Computed values

According to PBE0@PBE, Al3GaO6 in R-3 (uniaxial [11-20] strain of +2%) has a theoretical bandgap of 6.9 eV. Measurements on Al3GaO6 (alloy, R-3c) find a band gap of 7.88 eV (film, XPS energy-loss onset).

According to HSE06@PBE, InGaO3 in R3c (-1% biaxial strain in the (10-10) plane) has a theoretical bandgap of 3.4 eV. When unstrained InGaO3 (β-Ga2O3 type, C2/m) is measured, the band gap is 3.3 eV (approximate).

According to PBE, Al2Au2ScK in Cm (fixed KEuAu2Al2 cell) has a theoretical bandgap of 0.0 eV.

According to AM05, Mg3CdO4 in Pm-3m (-1.5% biaxial strain in the (111) plane, other dimensions held) has a theoretical bandgap of 1.2 eV.

At the PBE+D3(BJ) level, 2H-tin disulfide in P-3m1 shows a theoretical bandgap of 1.2 eV. In experiments on SnS2 (P-3m1), the band gap is 2.1 eV (berndtite).

At the HSE06@PBE level, a two-dimensional crystal of GaSbBr6 shows a theoretical bandgap of 3.0 eV.

At the HSEsol level, SiO2 in I41/amd shows a theoretical bandgap of 8.1 eV. In the lab, SiO2 (hexagonal, P3121) shows a band gap of 8.9 eV (direct).

According to HSE06, SnGeSi6 in Pm (remark: doubtful: the step to a band edge, which was taken from another method's bands, may not hold here) has a theoretical bandgap of 0.8 eV.